Computed values

We ran DFT-PBE on CdZnSeS (Pmm2) (remark: doubtful) and found that its low-frequency dielectric constant is 11.
We ran MACE-MPA-0 (machine-learned potential) on AlTaO$_{4}$ (aluminium tantalate) (I4$_{1}$/a) and found that its mean atomic volume is 10 Å³ per atom. Experimentally, AlTaO4 (C2/m) has a volume of 11.73 Å³/atom (diffraction).